Calculated properties

When interstitial P in Sc11Ge10 (I4/mmm) is calculated with r2SCAN meta-GGA, the binding energy for single-P insertion is 0.55 eV, the ΔV on adding one P atom is 20.0 Å³ and the change in the cell's net magnetic moment due to a single phosphorus interstitial is 0.96 Bohr magnetons.

When YMg3Ni (Cmcm) is calculated with r2SCAN+rVV10, the shear modulus G is 26 GPa and the tensile modulus is 67 GPa.

When the (10-12) surface plane of Mg2O3V (P-3m1) is calculated with the study of adsorption in HSE06+D4 (starting from r2SCAN's structures), the ΔE_ads(H2O) at the HSE06-D4 level is -0.69 eV, the ΔE_ads(NH3) at the HSE06-D4 level is -0.84 eV and the HSE06+D4 adsorption energy difference (H2O minus NH3) is 0.15 eV.

We ran HSE06 hybrid DFT on gallium orthotantalate (GaTaO4) (C2/m) and found that its computed lowest direct bandgap is 6.10 eV and its bandgap calculated with spin–orbit coupling (SOC) is 5.80 eV. Experimentally, GaTaO4 (P2/c) has a band gap of 4.61 eV (powder, diffuse reflectance).